Calculated properties

Compound & Space group & experimental value & Functional & Result \\
\hline
zinc ruthenium oxide ZnRuO4 & #13 & - & r²SCAN & rate of change of the band gap with pressure -8.4 meV/GPa; calculated bandgap volume deformation potential α_V 1.34 eV; calculated logarithmic volume derivative of the minimum direct bandgap 0.72 eV; slope of ln(magnetic moment) vs. ln(volume) 0.30; bulk modulus of elasticity 159 GPa \\
Ba(O2)2 & #14 & - & r²SCAN & rate of change of the band gap with pressure -23.9 meV/GPa; calculated bandgap volume deformation potential α_V 0.67 eV; calculated logarithmic volume derivative of the minimum direct bandgap 0.30 eV; slope of ln(magnetic moment) vs. ln(volume) 0.05; bulk modulus of elasticity 27.8 GPa \\
potassium gadolinium fluoride K2GdF5 & #62 & - & r²SCAN & rate of change of the band gap with pressure 11.9 meV/GPa; calculated bandgap volume deformation potential α_V -0.45 eV; calculated logarithmic volume derivative of the minimum direct bandgap -0.44 eV; slope of ln(magnetic moment) vs. ln(volume) 0.00; bulk modulus of elasticity 38.0 GPa \\
C16H18Cs2N4O12V2 & #2 & - & r2SCAN+rVV10 & rate of change of the band gap with pressure -144 meV/GPa; calculated bandgap volume deformation potential α_V 2.24 eV; calculated logarithmic volume derivative of the minimum direct bandgap 2.33 eV; bulk modulus of elasticity 15.5 GPa \\
tetragonal spinel CuCr2O4 & - & bulk modulus 152 GPa (powder, 300 K, diamond-cell X-ray diffraction in helium) & r2SCAN+U & rate of change of the band gap with pressure 8.7 meV/GPa; calculated bandgap volume deformation potential α_V -1.59 eV; calculated logarithmic volume derivative of the minimum direct bandgap -1.91 eV; slope of ln(magnetic moment) vs. ln(volume) 0.25; bulk modulus of elasticity 182 GPa \\
yttrium magnesium palladium oxide Y2MgPdO6 & #14 & - & r²SCAN & rate of change of the band gap with pressure 14.3 meV/GPa; calculated bandgap volume deformation potential α_V -2.50 eV; calculated logarithmic volume derivative of the minimum direct bandgap -2.50 eV; bulk modulus of elasticity 175 GPa \\
Mg2SbO2(AsO4) & #63 & - & r²SCAN & rate of change of the band gap with pressure 15.4 meV/GPa; calculated bandgap volume deformation potential α_V -1.30 eV; calculated logarithmic volume derivative of the minimum direct bandgap -1.37 eV; bulk modulus of elasticity 84.4 GPa \\
yttrium magnesium tin oxide Y2MgSnO6 & #146 & - & r²SCAN & rate of change of the band gap with pressure 57.0 meV/GPa; calculated bandgap volume deformation potential α_V -7.08 eV; calculated logarithmic volume derivative of the minimum direct bandgap -6.40 eV; bulk modulus of elasticity 124 GPa \\
Hg3ZnS4 & P-43m & - & r2SCAN+rVV10 & rate of change of the band gap with pressure 30.9 meV/GPa; calculated bandgap volume deformation potential α_V -2.06 eV; calculated logarithmic volume derivative of the minimum direct bandgap -2.06 eV; bulk modulus of elasticity 66.5 GPa \\
CsVOF3 & #55 & - & r2SCAN+U & rate of change of the band gap with pressure -9.0 meV/GPa; calculated bandgap volume deformation potential α_V 0.26 eV; calculated logarithmic volume derivative of the minimum direct bandgap 0.26 eV; slope of ln(magnetic moment) vs. ln(volume) 0.11; bulk modulus of elasticity 29.6 GPa \\
sodium copper zirconium telluride NaCuZrTe3 & #62 & - & r2SCAN+rVV10 & rate of change of the band gap with pressure -29.1 meV/GPa; calculated bandgap volume deformation potential α_V 0.87 eV; calculated logarithmic volume derivative of the minimum direct bandgap 0.87 eV; bulk modulus of elasticity 29.8 GPa \\
TeSeO4 & #59 & - & r2SCAN+rVV10 & rate of change of the band gap with pressure -176 meV/GPa; calculated bandgap volume deformation potential α_V 6.72 eV; calculated logarithmic volume derivative of the minimum direct bandgap 2.56 eV; bulk modulus of elasticity 38.1 GPa \\